Computed values

C18H14O2S2 (space group P-1), at 1 GPa by HSE06+D3(BJ) → calculated smallest direct gap 1.584 eV, hole mass (harmonic mean over directions) 1.459 m_e
O2 Si1 (space group P21/c), (100) plane strained biaxially by -2.25% by hybrid DFT (HSE06) → calculated smallest direct gap 7.441 eV, hole mass (harmonic mean over directions) 2.464 m_e [measured: unstrained O2 Si1 (P42/mnm): optical gap 8.75 eV (single crystal, 290 K, optical absorption threshold)]
moissanite-6H (SiC), P63mc before relaxation by DFT (PBEsol) → calculated smallest direct gap 3.025 eV [measured: SiC (3C, F-43m): smallest direct gap 6.0 eV (298 K)]
At2 Sr1 (space group P-3m1) by HSE06+D3 → calculated smallest direct gap 3.785 eV, shear modulus (Hill average) 4.65 GPa, Young's modulus (Hill average) 11.84 GPa, elastic constant C11 21.43 GPa, elastic constant C12 5.88 GPa, elastic constant C13 4.68 GPa
C2 N4 O4 Te3 (space group C2/c), [010] axis strained uniaxially by -1.2% by HSE06+D3 → calculated smallest direct gap 1.303 eV, energy relative to the unstrained cell 0.512 meV/atom, uniaxial stress, positive in tension -0.464 GPa
Al1 Cu1 Mg1 Se3 (space group Cm), in the CuCdAlSe3 lattice by SG4 → calculated smallest direct gap 0.625 eV
2H-WTe2 (space group P63/mmc), at 3 GPa by TM → calculated smallest direct gap 1.056 eV
K1 O1 Tl1 (space group C2/m), [010] axis strained uniaxially by -1.2% by DD-PBE0 → calculated smallest direct gap 2.961 eV
CH7N7O4 (space group Pc) by HISS → calculated smallest direct gap 4.478 eV
C14H24Ge2 (space group C2/m), at 1 GPa by mBJ → calculated smallest direct gap 5.145 eV
F3 Lu1 (space group P63/mmc) by hybrid DFT (HSE06) → calculated smallest direct gap 10.08 eV
O8 Si3 Zr1 (space group Cmmm) by hybrid DFT (HSE06) → calculated smallest direct gap 4.788 eV
C10H6N4O4 (space group Fmmm), at a pressure of 1.5 GPa by r2SCAN+D3(BJ) → calculated smallest direct gap 2.050 eV
Br4 C4 S3 (space group P-1), (010) plane strained biaxially by +1.5% by r2SCAN+D3(BJ) → calculated smallest direct gap 1.625 eV
cubic perovskite SrTiO3, strained +1.5% in shear between [001] and [110] by hybrid DFT (HSE06) → calculated smallest direct gap 3.634 eV, hole mass (harmonic mean over directions) 1.100 m_e, median energy of the optical transitions 8.625 eV, energy relative to the unstrained cell 1.040 meV/atom, shear stress 1.897 GPa [measured: unstrained SrTiO3 (perovskite, Pm-3m): smallest direct gap 3.75 eV (ellipsometry)]
Ag1 Au1 Cl4 (space group C2/m), [001] axis strained uniaxially by +3% by HSE06+D3 → calculated smallest direct gap 2.239 eV, energy relative to the unstrained cell 0.874 meV/atom, uniaxial stress, positive in tension 0.391 GPa
Al1 Ba1 F1 O4 Sr2 (space group I4/mcm), (110) plane strained biaxially by -1.6% by rMS-RPBEl → calculated smallest direct gap 4.979 eV
Na2 Pb1 Se4 Si1 (space group I-42m), in the Na2BaSiSe4 lattice by WC → calculated smallest direct gap 1.733 eV
Al2 O6 Pt1 Sr1 (space group R-3) by DFT (r2SCAN) → calculated smallest direct gap 3.221 eV
Ge1 Se2 (space group I-42d), (110) plane strained biaxially by -0.5% by DFT (r2SCAN) → calculated smallest direct gap 2.245 eV [measured: unstrained Ge1 Se2 (P21/c): band gap 2.5 eV (crystalline)]
Zr2Sn2S7Se (space group P3m1) by HSE06+D3 → calculated smallest direct gap 2.027 eV
As1 Au1 O4 (space group C2/c) by DFT (LDA) → calculated smallest direct gap 1.996 eV
C6 Hf1 Si4 Ti1 (space group Cm) by hybrid DFT (HSE06) → calculated smallest direct gap 1.512 eV, median energy of the optical transitions 5.604 eV
Al3 As4 In2 P1 (space group I-4m2) by DFT (r2SCAN) → calculated smallest direct gap 1.463 eV